Calculated properties

## rutile SnO<sub>2</sub> in #136
MACE-MPA-0 (machine-learned potential) results
bulk modulus: 174 GPa
experimental value: bulk modulus 205 GPa

## Pt5LiAg2 in I4/mmm
PET-MAD-S 1.6 (machine-learned potential) results
bulk modulus: 157 GPa

## rock-salt TiC in Fm-3m
GFN1-xTB (tight binding) results
bulk modulus: 273 GPa
experimental value: bulk modulus 242.2 GPa (rock-salt)

## FeMnS<sub>3</sub> in #11
PET-OMat-S (machine-learned potential) results
bulk modulus: 52 GPa

## Ti2CrMo in P4/mmm
MACE-MPA-0 (machine-learned potential) results
bulk modulus: 126 GPa

## ordered AgBr<sub>0.5</sub>I<sub>0.5</sub> in #123
PBEsol+D3 results
bulk modulus: 64 GPa

## As2Te3 in C2/m
DFT-LDA results
remark: doubtful: a label or description may not fit the structure that was computed
bulk modulus: 45 GPa
experimental value: As2Te3 (R-3m): bulk modulus 37 GPa (295 K, synchrotron powder XRD in a diamond anvil cell)

## ordered Al<sub>0.5</sub>Ga<sub>0.5</sub>Se in #8
rVV10 results
bulk modulus: 31 GPa

## Sr<sub>3</sub>ZrTi<sub>2</sub>O<sub>9</sub> in #164
DFT (PBEsol) results
bulk modulus: 175 GPa

## CSe2 in Cmce
rVV10 results
bulk modulus: 10 GPa

## FeCoNi<sub>4</sub>Zn<sub>2</sub>C<sub>2</sub> in #139
r2SCAN meta-GGA results
bulk modulus: 226 GPa

## TaMnPd<sub>6</sub> in #123
r2SCAN meta-GGA results
bulk modulus: 191 GPa